Computed values

When GaNiTi₂ (P4/mmm, tetragonal) is calculated with r²SCAN+rVV10, the formation energy from the elements is -0.4 eV atom⁻¹.
When ZnAgCa₄ (P4/mmm, tetragonal) is calculated with PBEsol, the elastic stiffness coefficient c33 is 43.59 GPa, the elastic stiffness coefficient c44 is 16.93 GPa, the ħω_p (directional average) is 4.194 eV, the free-carrier plasma energy in the ab plane is 4.120 eV, the c-axis Drude plasma frequency is 4.340 eV and the (ρλ)_avg over directions is 14.63 10⁻¹⁶ Ω m².
When NaCsH₂I₄ (I422, tetragonal) is calculated with PET-MAD-S 1.6 (machine-learned potential), the lowest zone-center optical phonon frequency (negative if imaginary) is -75.62 1/cm.
We ran r²SCAN+SOC on TiCu₂Ag₂S₄ (I4̄2m, tetragonal) and found that its electron band mass is 1.20 m_0.
When RhNaCs₂F₆ (Fm3̄m, cubic) ((001) plane strained biaxially by +4.5%, remaining dimensions unchanged) is calculated with PBEsol, the lowest zone-center optical phonon frequency (negative if imaginary) is 58.93 1/cm, the average high-frequency dielectric constant is 2.503, the directionally averaged long-wavelength refractive index is 1.582 and the ne − no is -0.003.
When Sr₂KNSe (P4/mmm, tetragonal) is calculated with vdW-DF3-opt1, the atomic volume is 26 Å³/atom.
We ran r2SCAN on D022 Al₃V (I4/mmm, tetragonal) (+0.8% [100] uniaxial strain) (remark: without LO-TO splitting) and found that its top zone-centre optical mode is 397 1/cm.
We ran LDA on half-Heusler BiRhHf and found that its lowest zone-center optical phonon frequency (negative if imaginary) is 140.0 1/cm.
We ran WC on AgSrGe₃ (Fmm2, orthorhombic) and found that its N(E) within ~0.4 eV of EF is 0.285 states/eV per atom.
We ran DD-r²SCANH on ordered In₀.₅Al₀.₅Sb (R3m, rhombohedral) and found that its calculated VBM–CBM gap is 1.1 eV.
We ran MACE-MPA-0 (machine-learned potential) on Cr₃Rb₃Se₅S (Cm, monoclinic) and found that its formation energy from the elements is -0.8 eV atom⁻¹.
We ran BEEF-vdW on Mg2AgAlSe4 (I-42m) (+2.4% biaxial strain in the (001) plane) and found that its strain-induced change in total energy is 4.017 meV atom⁻¹ and its half-trace of the in-plane stress tensor (compression negative) is 0.997 GPa.
When PbSe2 (I4/mcm) (at 1 GPa) is calculated with SOGGA, the lowest zone-center optical phonon frequency (negative if imaginary) is -52.64 1/cm.
When GaHf₂N (P6₃/mmc, hexagonal) is calculated with PBEsol, the N(E) within ~0.2 eV of EF is 0.287 states/eV per atom, the G_VRH is 107.3 GPa, the isotropic Young's modulus in the Voigt–Reuss–Hill (VRH) scheme is 266.3 GPa, the elastic stiffness coefficient c11 is 309.4 GPa, the elastic stiffness coefficient c12 is 94.35 GPa and the elastic stiffness coefficient c13 is 114.7 GPa.
We ran SevenNet-0 (machine-learned potential) on Al₂Ga₅As₄Sb₃ (R3m, rhombohedral) and found that its atomic volume is 26 Å³/atom.
When SnZnAg (P6₃mc, hexagonal) is calculated with AM05, the calculated VBM–CBM gap is 0.0 eV.
When Pb₂TlKCl₆ (R3, rhombohedral) ((101̄0) plane strained biaxially by +3%, remaining dimensions unchanged) is calculated with r2SCAN, the calculated VBM–CBM gap is 3.5 eV.
We ran HISS on Ga₂NSb (Pmc2₁, orthorhombic) (+1.2% [100] uniaxial strain) and found that its N(E) within ~0.2 eV of EF is 0.093 states/eV per atom, its strain-induced change in total energy is 1.119 meV atom⁻¹ and its stress along the uniaxial loading direction (positive for tension) is 1.595 GPa.
We ran PBEsol on Be₇CdS₅Se₃ (P3m1, trigonal) (+1.5% (0001) biaxial strain) and found that its strain-induced change in total energy is 4.032 meV atom⁻¹ and its half-trace of the in-plane stress tensor (compression negative) is 2.574 GPa.
We ran r2SCAN on PtMnBr₆ (R3̄, rhombohedral) and found that its magnetization M is 0.0 μ_B/atom.
We ran r²SCAN+D3(BJ)-ATM on Ga₂Ag₂LaSr (P3̄m1, trigonal) (+1.2% [112̄0] uniaxial strain) and found that its N(E) within ~0.2 eV of EF is 0.839 states/eV per atom, its strain-induced change in total energy is 0.233 meV atom⁻¹ and its stress along the uniaxial loading direction (positive for tension) is 0.482 GPa.
When Pb₃ZrSr₄O₁₂ (P1̄, triclinic) (-1.6% (010) biaxial strain) is calculated with HSE06, the calculated VBM–CBM gap is 2.4 eV.
We ran LDA on AlCsSi (P6̄m2, hexagonal) and found that its calculated lowest direct bandgap is 0.361 eV.
We ran SevenNet-0 (machine-learned potential) on CdBa₂B₂O₆ (C2/m, monoclinic) and found that its formation energy from the elements is -2.5 eV atom⁻¹.
We ran SevenNet-0+D3(BJ) (machine-learned potential) on LiScSn2O6 (R3) and found that its formation energy from the elements is -2.3 eV atom⁻¹.
When ScGaInP₃ (P6₃mc, hexagonal) is calculated with r2SCAN, the mh* (harmonic average over directions) is 0.377 m_0.
When α-N (Pa3̄, cubic) (2 GPa) is calculated with vdW-DF3-opt1 (remark: without LO-TO splitting), the top zone-centre optical mode is 2339 1/cm. Experimentally, N2 (Pa-3) at ambient pressure has a highest zone-centre phonon of 2328 cm⁻¹ (Raman).
When Cu₂SrO₂ (I4₁/amd, tetragonal) (-2% [001] uniaxial strain) is calculated with r2SCAN, the lowest zone-center optical phonon frequency (negative if imaginary) is 56.04 1/cm, the average high-frequency dielectric constant is 5.580, the directionally averaged long-wavelength refractive index is 2.362 and the ne − no is -0.050.
We ran LDA on Sb₃AlNAs₃ (Cm, monoclinic) (+3% (001) biaxial strain) and found that its strain-induced change in total energy is 8.840 meV atom⁻¹ and its half-trace of the in-plane stress tensor (compression negative) is 1.944 GPa.
We ran vdW-DF3-opt1 on Hg₂Pb₂Se₃Te (R3m, rhombohedral) (remark: doubtful: it includes the strain energy of another functional's geometry) and found that its formation energy from the elements is -0.1 eV atom⁻¹.
When ScTi2N3 (P-3m1) is calculated with PBEsol, the (ρλ)_c is 17.13 10⁻¹⁶ Ω m², the Poisson's ratio νH in the Hill approximation is 0.214, the polycrystalline longitudinal sound velocity is 10.08 km/s, the vt (polycrystal) is 6.082 km/s and the Debye temperature from elastic constants is 935.2 K.
We ran optB86b-vdW on NiPtIrTa (I4̄m2, tetragonal) and found that its atomic volume is 14 Å³/atom.